r²SCAN+SOC gives copper germanium telluride [Imm2, #44] a volume of 26.9 Å³/atom. PBEsol gives Al₂NP [P3m1, #156] (-1% biaxial strain in the (0001) plane) a volume of 14.8 Å³/atom. SCAN gives molybdenum diselenide [P4₂/mnm, #136] a volume of 21.3 Å³/atom. HSE06 predicts that PtPdH₆ [R3̄, #148] (+0.8% biaxial strain in the (10-10) plane) has a volume of 8.8 Å³/atom. PBEsol predicts that PdBaTe [P6̄m2, #187] has a volume of 28.2 Å³/atom. LDA gives Sr2SeS2 [C2/m] a volume of 25.6 Å³/atom. HSE06 gives Pb3Sn2SeTe4 [I4mm] (-1.2% uniaxial strain along [100]) a volume of 32.7 Å³/atom. mBEEF gives InRuSc₂ [P4/mmm, #123] (at 6 GPa) a volume of 18.3 Å³/atom. In experiments on InRuSc2 (P4/mmm) at ambient pressure, the volume is 19.23 Å³/atom (293 K, diffraction).